orthorhombic calcium metagermanate perovskite, Ge-site Ga, site fraction 1/8
functional: r2SCAN
lattice constant a: 5.305 Å
b-axis length: 7.474 Å
lattice parameter c: 5.280 Å
average nearest-neighbor distance at the 6-coordinate dopant site: 1.964 Å
volume change per atom: 1.081 %

Pd₃Au₄ (space group Immm)
functional: r2SCAN
lattice constant a: 2.901 Å
b-axis length: 3.925 Å
lattice parameter c: 20.12 Å
density ρ: 16.05 g/cm3
average nearest-neighbor distance: 2.825 Å
minimum atomic pair distance r_min: 2.824 Å

La₆BiSe₅ (space group C2/m), Se-site S (site 1 of 3), site fraction 1/15
functional: r2SCAN
lattice constant a: 7.573 Å
b-axis length: 13.14 Å
lattice parameter c: 7.597 Å
average nearest-neighbor distance at the 6-coordinate dopant site: 2.974 Å
volume change per atom: -0.575 %

Cr₃AgO₈ (space group P1̄), Cr-site vanadium (6-fold site), site fraction 1/9
functional: HSE06
lattice constant a: 5.101 Å
b-axis length: 5.103 Å
lattice parameter c: 7.235 Å
average nearest-neighbor distance at the 6-coordinate dopant site: 1.980 Å
volume change per atom: 0.881 %

Au₁₃In₃ (space group P6̄m2)
functional: r2SCAN
lattice constant a: 5.914 Å
lattice parameter c: 9.606 Å

La₂CrO₆ (space group C2/c)
functional: HSE06
lattice constant a: 14.48 Å
b-axis length: 4.390 Å
lattice parameter c: 8.445 Å
density ρ: 5.518 g/cm3
average nearest-neighbor distance: 1.954 Å
conventional-cell β: 107.3 °
experiment: a = 14.319, b = 4.401, c = 8.482 Å (powder XRD, on the paper's own axes)

MgCd₂Hg₂Te₅ (space group Cm)
functional: r2SCAN
lattice constant a: 8.025 Å
b-axis length: 4.634 Å
lattice parameter c: 19.03 Å

Sr₂SnS₃ (space group C2/c)
functional: r2SCAN
lattice constant a: 7.338 Å
b-axis length: 12.69 Å
lattice parameter c: 7.333 Å
density ρ: 4.026 g/cm3
average nearest-neighbor distance: 2.977 Å
conventional-cell β: 109.5 °

Sn₂GeSi (space group I2₁2₁2₁), Si-site Sb, Sb doping level: 25%
functional: r2SCAN
lattice constant a: 6.188 Å
b-axis length: 6.197 Å
lattice parameter c: 12.17 Å
average nearest-neighbor distance at the 4-coordinate dopant site: 2.770 Å
volume change per atom: 5.154 %

Ag₂ZnSiS₄ (space group Pc), Zn-site In, site fraction 1/4
functional: HSE06
lattice constant a: 6.490 Å
b-axis length: 6.750 Å
lattice parameter c: 10.31 Å
average nearest-neighbor distance at the 4-coordinate dopant site: 2.639 Å
volume change per atom: 2.375 %

1T-TiS2 (space group P-3m1), Lu substituting for Ti, 1 in 9
functional: r2SCAN+D3(BJ)
lattice constant a: 3.454 Å
lattice parameter c: 5.640 Å
average nearest-neighbor distance at the 6-coordinate dopant site: 2.582 Å
volume change per atom: 1.948 %

monoclinic indium vanadate (space group C2/m), In-site Al (site 1 of 2), site fraction 1/4
functional: r2SCAN
lattice constant a: 10.29 Å
b-axis length: 9.125 Å
lattice parameter c: 6.949 Å
average nearest-neighbor distance at the 6-coordinate dopant site: 1.995 Å
volume change per atom: -5.335 %

NbCo₂ (space group P6₃/mmc)
functional: PBEsol
lattice constant a: 4.704 Å
lattice parameter c: 7.642 Å
density ρ: 9.561 g/cm3
average nearest-neighbor distance: 2.472 Å
mean separation ⟨d⟩ between cobalt and its 6 closest neighbors: 2.352 Å

SrPtCu4 (space group P-6m2)
functional: PBEsol
lattice constant a: 5.190 Å
lattice parameter c: 4.083 Å

Y12In3Al (space group P4/mmm), Zn substituting for In (site 2 of 2), 1 in 6
functional: r2SCAN
lattice constant a: 4.833 Å
lattice parameter c: 19.32 Å
average nearest-neighbor distance at the 12-coordinate dopant site: 3.404 Å
volume change per atom: -0.662 %

W₂SSeTe₂ (space group P3m1)
functional: r2SCAN+rVV10
lattice constant a: 3.380 Å
lattice parameter c: 13.56 Å